GaHgCl$_4$ (No. 2), +2.4% uniaxial strain along [100]; rev-vdW-DF2; mean atomic volume 27.2 Å³/atom
Ga$_2$B$_5$N$_6$P (No. 160), +1% biaxial strain in the (0001) plane; MACE-MPA-0 (machine-learned potential); mean atomic volume 8.3 Å³/atom
CoHf$_4$Se$_8$ (No. 12); PBEsol; mean atomic volume 21.2 Å³/atom
NbTaN$_2$ (No. 25), Pmm2 order with 33% unlike pairs; r2SCAN; mean atomic volume 11.4 Å³/atom
Ta3O8 (Pmma), -0.75% uniaxial strain along [010]; HSEsol; mean atomic volume 13.1 Å³/atom [lab value: unstrained Ta3O8 (Pmma): volume 13.02 Å³/atom (diffraction)]
InAu2Sb (P4/mmm); optB88-vdW; mean atomic volume 24.0 Å³/atom
Na$_6$Rb$_3$SbAs$_2$O$_{12}$ (No. 23); HSE06; mean atomic volume 16.5 Å³/atom
Ta$_4$WCrZr$_2$C$_8$ (No. 2), -3% biaxial strain in the (001) plane; r2SCAN; mean atomic volume 10.8 Å³/atom
WSnO$_5$ (No. 5), +1% uniaxial strain along [010]; MACE-MPA-0 (machine-learned potential); mean atomic volume 12.5 Å³/atom
PtNb$_2$Zr (No. 40), at 1.5 GPa; PBEsol; mean atomic volume 17.6 Å³/atom
Al$_6$Rh$_2$NiCo$_2$Ru (No. 25); PET-OMat-S (machine-learned potential); mean atomic volume 12.7 Å³/atom
Ge7Si (Cm); Tersoff (force field); mean atomic volume 22.3 Å³/atom
TlIBr6 (P-1); PBEsol; mean atomic volume 35.5 Å³/atom
VCsN$_2$ (No. 227); HSE06; mean atomic volume 17.7 Å³/atom
monoclinic bismuth manganese trioxide (No. 15), spins alternating (100) planes; r2SCAN; mean atomic volume 12.2 Å³/atom
Sn$_2$ZrHf$_5$Ge (No. 38), -1.2% uniaxial strain along [010]; SevenNet-0 (machine-learned potential); mean atomic volume 21.6 Å³/atom
GaIn$_7$Te$_3$Se$_5$ (No. 156), at 1.5 GPa; HSE06+D3; mean atomic volume 29.8 Å³/atom
Pt$_4$Sc$_5$Si (No. 123); r2SCAN; mean atomic volume 17.9 Å³/atom
Nb3Mn5Co3Ga (P3m1); HSE06; mean atomic volume 12.2 Å³/atom
Cs$_2$SiH$_6$ (No. 225), +1% uniaxial strain along [001]; r2SCAN; mean atomic volume 17.3 Å³/atom
MnCrV$_4$ (No. 123), +1.2% biaxial strain in the (100) plane; PET-OMat-S (machine-learned potential); mean atomic volume 12.7 Å³/atom
C$_8$H$_{18}$N$_2$O$_4$ (No. 12); SevenNet-0+D3(BJ) (machine-learned potential); mean atomic volume 8.0 Å³/atom [lab value: volume 8.38 Å³/atom (298 K, diffraction)]
Sr5Se4Te (I4/m); PBEsol; mean atomic volume 31.1 Å³/atom
CrMnSnO$_6$ (No. 149); r2SCAN; mean atomic volume 10.2 Å³/atom
Sn$_3$Ge$_3$Se$_5$Te (No. 99), +0.8% biaxial strain in the (001) plane; PBEsol; mean atomic volume 25.2 Å³/atom
Al$_2$Ir$_2$La (No. 139); HSE06; mean atomic volume 18.9 Å³/atom
Pb$_5$S$_2$SeTe$_2$ (No. 107), at 2 GPa; PET-MAD-S 1.6 (machine-learned potential); mean atomic volume 29.7 Å³/atom
Pt3AgZn2 (P4/mmm); LDA; mean atomic volume 14.1 Å³/atom
Cu$_2$KRbH$_4$ (No. 216); HSE06; mean atomic volume 14.6 Å³/atom
CdZn4Se4Te (R3m), -1% biaxial strain in the (0001) plane; r2SCAN; mean atomic volume 24.6 Å³/atom
In$_3$Pd$_4$Co (No. 10), +0.8% biaxial strain in the (001) plane; PBEsol; mean atomic volume 16.0 Å³/atom
IrZrSi (No. 62); r2SCAN; mean atomic volume 16.0 Å³/atom